Computed values

Within GLLB-SC, rutile GeO2 (-1.6% uniaxial strain along [100]) is found to have a theoretical E_g of 3.03 eV. In experiments on unstrained GeO2 (rutile, P42/mnm), the band gap is 4.68 eV (10 K, optical absorption).
Cu2ZnGeTe4 [I-4] (+0.8% biaxial strain in the (001) plane) was studied in MACE-MPA-0 (machine-learned potential), where its total energy per atom referenced to zero strain equals 0.555 meV per atom and its average of the two in-plane principal stresses (tension taken as positive) equals 0.393 GPa.
Mo2SeS3 [P3m1] (+1.6% biaxial strain in the (0001) plane) was studied in DFT-LDA, where its atomic volume equals 17.9 Å^3/atom.
Cs3BrI2 [C2/m] (+1% biaxial strain in the (010) plane) was studied in DFT (PBEsol), where its m_h* (harmonic average over directions) equals 1.082 m_e, its total energy per atom referenced to zero strain equals 0.617 meV per atom and its average of the two in-plane principal stresses (tension taken as positive) equals 0.237 GPa.
Ba2ScTaO6 [Pmm2] (+3% uniaxial strain along [100]) was studied in DFT (PBEsol) (remark: doubtful), where its m_e* equals 0.45 m_e.
Within PET-OMAD-S (machine-learned potential), TiPd2Zn [P4/mmm] (+2% biaxial strain in the (001) plane) is found to have a total energy per atom referenced to zero strain of 7.103 meV per atom and an average of the two in-plane principal stresses (tension taken as positive) of 4.079 GPa.
Zr4C3N [R-3m] was studied in LAK, where its atomic volume equals 13.1 Å^3/atom.
NbWO4 [P-6m2] was studied in DFT (PBEsol) (remark: doubtful: it includes the strain energy of another functional's geometry), where its formation enthalpy equals -2.16 eV per atom.